Computed values

tetragonal Ba₂LiScO₄ in P4/mmm, #123, -1% biaxial strain parallel to (001) by PBEsol → average volume per atom 16.6 Å³/atom
TaNb3O8 in P2/m by SevenNet-l3i5 (machine-learned potential) → lowest zone-center optical phonon frequency (negative if imaginary) 74.62 cm⁻¹
trigonal GeBi₄Te₇ in P3̄m1, #164, +1% biaxial strain parallel to (0001) by rev-vdW-DF2 → lattice parameter a 4.433 Å, lattice constant c 23.72 Å, calculated density 7.411 g/cm^3, average nearest-neighbor distance 3.093 Å, shortest center-to-vertex distance in the Bi coordination polyhedron 3.091 Å, d_max from Bi to its first coordination shell 3.284 Å; vs lab value: unstrained GeBi4Te7 (P-3m1): a = 4.348, c = 23.92 Å; unstrained GeBi4Te7 (trigonal, P-3m1): density = 7.638 g/cm³ (from X-ray cell)
Ga5PAs4 in R3m by r2SCAN → calculated band-gap energy 1.13 eV; vs lab value: Ga5PAs4 (alloy, F-43m): band gap = 1.62 eV (300 K)